Benchmark for perovskite CuSeO3

Net moment. Calculations give 0.2 μB/atom with r2SCAN+U, 0.2 μB/atom with r2SCAN+rVV10, 0.2 μB/atom with r2SCAN+U+rVV10 and 0.2 μB/atom with DFT-r2SCAN. Measurements give 0.14 μB (saturation moment per atom, powder, magnetometry).

Curie temperature. Calculations give 36 K with DFT-r2SCAN. Measurements give 29 K (perovskite) and 26 K (perovskite).